Crystal & Symmetry & System & experimental value & Theory & Remark & Result \\
\hline
nickel hexathiohypodiphosphate & C2/m, No. 12 & +4.5% shear strain between [100] and [010] & - & PBE+D3(BJ) & - & average nearest-neighbor distance 2.106 Å; minimum first-shell distance around S 2.029 Å; longest S–neighbour distance in the first coordination sphere 2.046 Å \\
Ni2PI & P3m1 & - & - & revTPSS & - & mean density of states in a window of roughly ±0.2 eV centred on E$_{F}$ 0.981 states/eV per atom; ⟨v$_{F}$⟩ 2.570 10⁵ m/s \\
MoReSe$_{4}$ & - & 2D sheet, +0.75% uniaxial strain along a shortest lattice vector & - & rev-vdW-DF2 & - & mean density of states in a window of roughly ±0.2 eV centred on E$_{F}$ 0.473 states/eV per atom; strain energy 0.495 meV atom⁻¹; 2D uniaxial stress σ (positive in tension) 0.647 N/m \\
BaPbSn$_{2}$O$_{6}$ & P4/mmm, No. 123 & +0.8% uniaxial strain along [110] & - & DFT-r2SCAN & - & lattice parameter along the a axis 4.122 Å; c-axis lattice parameter 8.196 Å; ρ$_{calc}$ 8.086 g/cm^3; average nearest-neighbor distance 2.219 Å; minimum first-shell distance around O 2.029 Å; longest O–neighbour distance in the first coordination sphere 2.068 Å \\
LaBiAl$_{2}$O$_{6}$ & P-3m1, No. 164 & - & - & vdW-DF2 & - & theoretical VBM–CBM gap 2.3 eV \\
MnFe$_{5}$ & P-3m1, No. 164 & +0.75% biaxial strain in the (0001) plane & - & DFT-PBEsol & - & mean density of states in a window of roughly ±0.2 eV centred on E$_{F}$ 1.071 states/eV per atom; spin polarization near E$_{F}$ 45.79 %; highest spin magnetic moment among all atomic sites 2.113 μ_B; average of the two in-plane principal stresses (tension taken as positive) 3.584 GPa \\
MnFePtNi9 & P4mm & - & - & PET-OMat-S (machine-learned potential) & - & K$_{0}$ 185 GPa \\
Li$_{5}$NCl$_{2}$ & R-3m, No. 166 & -0.75% uniaxial strain along [1-100] & - & PET-MAD-S 1.6 (machine-learned potential) & - & strain energy 0.198 meV atom⁻¹; σ$_{uniaxial}$ (tensile > 0) -0.632 GPa \\
B2 CaTl & - & - & - & DFT-PBE & without LO-TO splitting & highest optical phonon frequency at Γ 123 cm⁻¹ \\
LaLuAl$_{2}$O$_{6}$ & R32, No. 155 & -2.4% biaxial strain in the (0001) plane & - & HSE06@PBE & - & theoretical lowest direct band-gap energy E$_{dir}$ 6.772 eV \\
BaSnS2 & P21/c & - & volume = 28.57 Å³/atom (diffraction) & DFT-r2SCAN & - & cell volume per atom 30 Å³ per atom \\
Cd$_{3}$MnAs$_{2}$I$_{2}$ & P3m1, No. 156 & -1% uniaxial strain along [1-100] & - & DFT-PBEsol & - & total magnetic moment per atom 0.6 Bohr magnetons per atom \\